Computed values

smithsonite (ZnCO3) (R-3c) by DFT-PBEsol -> orientationally averaged electronic relative permittivity εr,∞ 3.486, static refractive index n(0) averaged over directions 1.867, extraordinary minus ordinary refractive index -0.255; vs experiment: refractive index 1.7, size of the birefringence 0.23 (smithsonite, at 589 nm)
Cd2MgZnS2Se2 (Fmm2) by DFT-PBE (remark: doubtful) -> orientationally averaged electronic relative permittivity εr,∞ 6.037, static refractive index n(0) averaged over directions 2.457
monoclinic ScAl2InN4 (Cm) by DFT-PBE -> orientationally averaged electronic relative permittivity εr,∞ 7.489, static refractive index n(0) averaged over directions 2.736
Mg6AsP3 (R-3m) by DFT-PBEsol (remark: doubtful) -> orientationally averaged electronic relative permittivity εr,∞ 8.671, static refractive index n(0) averaged over directions 2.945
rhombohedral ScAlN2 (R-3m) by DFT-PBE -> orientationally averaged electronic relative permittivity εr,∞ 8.030, static refractive index n(0) averaged over directions 2.834
elpasolite K2LiAlF6 (Fm-3m) by DFT-PBE -> orientationally averaged electronic relative permittivity εr,∞ 2.054, static refractive index n(0) averaged over directions 1.433, extraordinary minus ordinary refractive index 0.000; vs experiment: K2LiAlF6 (phase not stated): refractive index 1.391 (at 589 nm, middle principal value)
monoclinic K4Na2Al2AsP3 (Cm) by DFT-PBE -> orientationally averaged electronic relative permittivity εr,∞ 6.081, static refractive index n(0) averaged over directions 2.466
zinc blende gallium phosphide (F-43m) by DFT-PBE -> orientationally averaged electronic relative permittivity εr,∞ 10.64, static refractive index n(0) averaged over directions 3.262, extraordinary minus ordinary refractive index 0.000; vs experiment: electronic permittivity 9.11, refractive index 3.452 (zincblende, 300 K)
tetragonal KNa3Te2 (P-4m2) by DFT-PBE -> orientationally averaged electronic relative permittivity εr,∞ 4.135, static refractive index n(0) averaged over directions 2.033
cubic NaLi3F4 (Pm-3m) by r²SCAN+D4 -> orientationally averaged electronic relative permittivity εr,∞ 1.933, static refractive index n(0) averaged over directions 1.390, extraordinary minus ordinary refractive index 0.000
scheelite-type barium molybdate by DFT-PBE -> orientationally averaged electronic relative permittivity εr,∞ 3.454, static refractive index n(0) averaged over directions 1.858, extraordinary minus ordinary refractive index -0.011
cubic K2AgSbCl6 (Fm-3m) by DFT-PBEsol -> orientationally averaged electronic relative permittivity εr,∞ 4.723, static refractive index n(0) averaged over directions 2.173, extraordinary minus ordinary refractive index 0.000
post-perovskite sodium magnesium fluoride by DFT-PBEsol -> orientationally averaged electronic relative permittivity εr,∞ 1.976, static refractive index n(0) averaged over directions 1.406; vs experiment: NaMgF3 (Pnma): refractive index 1.364 (at 589 nm, 298 K, mean refractive index in sodium light)
cubic Al3GaAs4 (P-43m) by DFT-PBEsol (remark: doubtful) -> orientationally averaged electronic relative permittivity εr,∞ 10.59, static refractive index n(0) averaged over directions 3.254; vs experiment: Al0.75Ga0.25As (alloy, F-43m): refractive index 3.027 (film, at 1550 nm, m-line grating coupling)
rhombohedral In2AlGaO6 (R3) by DFT (LDA) -> orientationally averaged electronic relative permittivity εr,∞ 4.318, static refractive index n(0) averaged over directions 2.078, extraordinary minus ordinary refractive index -0.068
RbSnCl3 (P21/m) by DFT-PBEsol (remark: doubtful) -> orientationally averaged electronic relative permittivity εr,∞ 3.455, static refractive index n(0) averaged over directions 1.859